Simulation summary

- orthorhombic ZrPd6Ga [Amm2], +0.5% isotropic strain within the (001) plane: DFT (PBEsol) volume 15.1 Å3/atom
- monoclinic K5Br4I [C2/m]: SCAN calculated smallest direct gap 4.463 eV
- monoclinic Ge3As2Sb [C2/m], -1.5% isotropic strain within the (001) plane: HSE06+D3 longest Ge bond length in the first coordination shell 2.656 Å, out-of-plane strain normal to (001) -0.078 %
- rhombohedral Ge3SiC6 [R3m]: r2SCAN+rVV10 volume 10.8 Å3/atom
- monoclinic CoNb2O6 [C2/m]: DFT (PBEsol) volume 12.0 Å3/atom [measured: CoNb2O6 (Pbcn): volume = 11.32 Å³/atom (diffraction)]
- tetragonal Ti5Co3 [P4/mmm], at 9 gigapascals: r2SCAN meta-GGA calculated bandgap energy 0.00 eV
- NiAs-type IrSn, at 6 gigapascals: r2SCAN meta-GGA near-Fermi-level density of states (DOS, window half-width ≈ 0.2 eV) 0.356 states/eV per atom, ⟨vF⟩ 8.519 10⁵ m/s
- rhombohedral UO2F2 [R-3m]: rVV10 calculated bandgap energy 2.23 eV
- tetragonal ScGa2Al2 [I4/mmm]: SevenNet-l3i5 (machine-learned potential) bulk modulus B0 71 GPa
- rhombohedral HfV2NiSi2 [R-3m]: DFT (PBEsol) calculated bandgap energy 0.00 eV
- cubic TiTaMoCo [F-43m]: HSE06 hybrid DFT second-order elastic constant C44 86.68 GPa, νH 0.283, polycrystalline longitudinal sound velocity 5.787 km/s, transverse elastic wave velocity in the polycrystal 3.184 km/s, Debye temperature ΘD from the average sound velocity 431.1 K
- monoclinic Hf10PdPt [C2/m]: HSE06 hybrid DFT near-Fermi-level density of states (DOS, window half-width ≈ 0.4 eV) 0.841 states/eV per atom